Calculated properties

1. trigonal tellurium, ε_biax = +1% in the (0001) plane: r2SCAN+D4 (remark: without LO-TO splitting) top optical phonon 141 cm-1; vs expt.: unstrained Te (crystalline tellurium (helical chains), P3121): highest zone-centre phonon 144 cm⁻¹ (Raman spectroscopy)
2. In5AlPSb5 (Cm, #8): MACE-MPA-0 (machine-learned potential) energy of formation -0.13 eV/atom
3. In2YAlN4 (Fmm2, #42): r2SCAN density 5.690 g/cm³, mean distance to the nearest neighbour 2.017 Å
4. Al2AsSb (P-4m2): r2SCAN (remark: without LO-TO splitting) top optical phonon 366 cm-1
5. Co4SiGe3 (R3, #146), ε_biax = +2% in the (0001) plane: HSE06 (remark: doubtful: the step to a band edge, which was taken from another method's bands, may not hold here) theoretical band gap 0.00 eV
6. ZrSiC2 (Cm, #8): PBEsol volume 13.1 Å³/atom
7. Bi2Te2Se (R3m), -0.8% uniaxial strain along [1-100]: GFN1-xTB (tight binding) volume 28.8 Å³/atom
8. Mg4Se3Te (P3m1): PBE mean electron mass 0.19 m_e
9. Au2GeS3 (Cc, #9): PBEsol (remark: doubtful) theoretical band gap 0.30 eV
10. Ba2HfPbO6 (P4/mmm, #123): GW (G0W0 from PBE) theoretical band gap 1.10 eV
11. HfZr2SiO8 (C2/m, #12): PBEsol hole mass (harmonic mean over directions) 2.399 m_e
12. HfRuTiN3 (P3m1): PBE theoretical band gap 0.00 eV
13. InGaSe2 (R3m, #160), +4.5% axial strain along [1-100] at fixed cross-section: PET-OMAD-S+D3(BJ) (machine-learned potential) lowest optical phonon at the zone centre (negative if imaginary) 42.10 cm⁻¹
14. SnSi3Ge4 (Pmm2, #25): PBE lowest optical phonon at the zone centre (negative if imaginary) 58.80 cm⁻¹
15. zinc silicon nitride (R3m, #160): r2SCAN mean electron mass 0.23 m_e
16. Hg2Zn6S7Se (P3m1, #156), ε_biax = -2% in the (11-20) plane: PBE mean electron mass 0.12 m_e
17. TaWMo2S8 (Pmm2), -0.8% uniaxial strain along [001]: LDA theoretical band gap 0.00 eV
18. TaNbO5 (Pmm2, #25), -3% axial strain along [001] at fixed cross-section: HSE06@PBE theoretical smallest direct gap 4.344 eV
19. Li3Ru3PdO8 (R-3m, #166): r2SCAN spin polarisation near the Fermi level -90.06 %, largest spin moment on one atom 0.895 μB
20. LiPbSi (P63/mmc, #194): AM05 theoretical band gap 0.00 eV
21. GeBiGa3Te7 (P3m1, #156), (0001) plane strained biaxially by +1.5%, remaining dimensions unchanged: rVV10 energy relative to the unstrained cell 3.684 meV/atom, mean in-plane stress, positive in tension 1.236 GPa
22. TiCrC2 (R-3m), +1.6% biaxial strain in the (11-20) plane, other dimensions held: PBEsol density of states within about 0.2 eV of the Fermi level 0.495 states/eV per atom, mean Fermi velocity 2.760 10⁵ m/s, energy relative to the unstrained cell 9.932 meV/atom, mean in-plane stress, positive in tension 11.16 GPa
23. Pt8GeSi7 (Pm, #6), (001) plane strained biaxially by +2.4%, remaining dimensions unchanged: PBE density of states within about 0.4 eV of the Fermi level 0.283 states/eV per atom, energy relative to the unstrained cell 19.55 meV/atom, mean in-plane stress, positive in tension 8.010 GPa
24. Sr4RuMnO8 (Cmmm, #65): r2SCAN net moment 0.07 μB/atom
25. ZrSn2N4 (Pm, #6): PBEsol mean distance from the Zr site to its 4 nearest neighbours 2.067 Å
26. InGaPSb (R3m, #160), under uniaxial strain of -0.8% in the [0001] direction: PBE volume 28.3 Å³/atom
27. RuCo2Ni2Si10 (R-3m, #166), ε_biax = -2% in the (0001) plane: PBE strain normal to the (0001) plane 1.279 %
28. Sn3Si3C4Ge2 (P3m1), at 5 GPa: PBE lattice constant a 3.297 Å, lattice constant c 20.32 Å, density 5.499 g/cm³, mean distance to the nearest neighbour 2.123 Å, shortest distance from Sn to its first shell of neighbours 2.093 Å, longest distance from Sn to its first shell of neighbours 3.297 Å
29. monoclinic barium bismuth oxide (C2/m, #12), +1% axial strain along [010] at fixed cross-section: PBE energy relative to the unstrained cell 0.882 meV/atom, uniaxial stress, positive in tension 1.649 GPa
30. beta-bismuth(I) iodide (C2/m, #12), starting from C2/m structure 1: HSE06@PBE theoretical smallest direct gap 0.996 eV; vs expt.: band gap 0.12 eV (at 316 K, by angle-resolved photoemission, on a single crystal)
31. boron nitride, isolated sheet: MS2 electron affinity 0.98 eV
32. ScInO3 (R3c), +1% biaxial strain in the (10-10) plane: PBEsol energy relative to the unstrained cell 1.919 meV/atom, mean in-plane stress, positive in tension 2.514 GPa